Calculations on chalcopyrite-type zinc tin antimonide with BLYP+D3 (remark: doubtful: the differences between the cells may be largely numerical noise or rounding) yield a lowest optical phonon at the zone centre (negative if imaginary) of 42.38 cm⁻¹. With GLLB-SC, we obtain for ordered Hf$_{0.75}$Zr$_{0.25}$O$_{2}$ (P$\bar{4}$2m) (uniaxially strained by -2% along [001]) a mean electron mass of 1.09 electron masses. Calculations on Zr2Fe (I4/mcm) (+1.5% uniaxial strain along [100]) with DFT (LDA) yield a density of states within about 0.2 eV of the Fermi level of 1.021 states/eV per atom, an energy relative to the unstrained cell of 0.848 meV/atom and a uniaxial stress, positive in tension of 0.939 GPa. Calculations on As$_{2}$Ga$_{5}$P$_{2}$Sb (Imm2) with hybrid DFT (HSE06) yield a theoretical smallest direct gap of 1.327 eV. With MEAM (force field), we obtain for Co$_{5}$Cu (P$\bar{6}$m2) ((0001) in-plane biaxial strain of -1.5%) a volume of 11.0 Å³ per atom. With PBE+U, we obtain for MgMnO$_{6}$Ti$_{2}$ (R3) a net moment of 0.50 μB per atom. With SevenNet-0 (machine-learned potential), we obtain for ordered W$_{0.5}$Mo$_{0.5}$O$_{2}$ (Pnc2) (remark: doubtful: it relaxed to a cell whose proportions differ from the given one's by over 8%; without LO-TO splitting) a top optical phonon of 746 cm⁻¹. With RPBE, we obtain for β-lithium sulphate a volume of 13.2 Å³ per atom. Experimentally, it has a volume of 11.70 Å³/atom (diffraction). Calculations on W2Mo2S7Se (Pm) (-2% uniaxial strain along [010]) with HSE06@PBE yield a theoretical band gap of 1.29 eV. Calculations on HgInPt (P3m1) ((0001) in-plane biaxial strain of -3.6%) with DFT (LDA) yield a density of states within about 0.2 eV of the Fermi level of 0.416 states/eV per atom. Calculations on YSc2Al2N5 (R-3m) with PET-OMat-S (machine-learned potential) yield an energy of formation of -1.51 eV per atom. With PET-OMat-S+D3(BJ) (machine-learned potential), we obtain for Ga$_{3}$InSSe$_{3}$ (P3m1) ((0001) in-plane biaxial strain of -1%) a lowest optical phonon at the zone centre (negative if imaginary) of 19.41 cm⁻¹.